ClHg [I4_1/amd] / PBE (remark: doubtful: it relaxed to a cell whose proportions differ from the given one's by over 8%) / minimum optical phonon frequency ω_min at the Γ point (imaginary modes negative) -229.2 cm⁻¹
Te [P3_121] / LDA (remark: doubtful) / second-order elastic constant C44 50.71 GPa / ν (Hill average) 0.239 / longitudinal acoustic velocity (polycrystalline average) 3.338 km s⁻¹ / transverse wave speed cT in a polycrystalline solid 1.956 km s⁻¹ / θD^el 205.5 K; vs experimental value: C44 = 30.94 GPa (trigonal, single crystal, 298 K), Poisson's ratio = 0.33 (hexagonal), longitudinal speed of sound = 2610 m/s (hexagonal, 293 K), transverse speed of sound = 1.41 km/s (polycrystal, 98% dense, ultrasonic pulse-echo), Debye temperature = 152 K (calorimetric, limit T to 0 K)